We ran DFT-r2SCAN on ordered In1.5Al0.5AsBi [P3m1, No. 156] and found that its formation energy is -0.18 eV per atom. When L12 AuCu3 is calculated with DFT-r2SCAN, the volume is 13.0 Å³ per atom. When it is measured, the volume is 13.08 Å³/atom (diffraction). When Mn6Bi3SeS2 [C2/m, No. 12] is calculated with DFT-PBEsol, the energy of mixing from Mn2BiS and Mn2BiSe in the R-3m structure is -2.851 meV/atom, the Poisson's ratio (Hill average) is 0.265, the longitudinal speed of sound in a polycrystal is 3.718 km/s, the transverse speed of sound in a polycrystal is 2.103 km/s and the elastic Debye temperature is 266.1 K. When LiTiPdGa [F-43m, No. 216] is calculated with WC, the mean electron effective mass is 2.25 electron masses.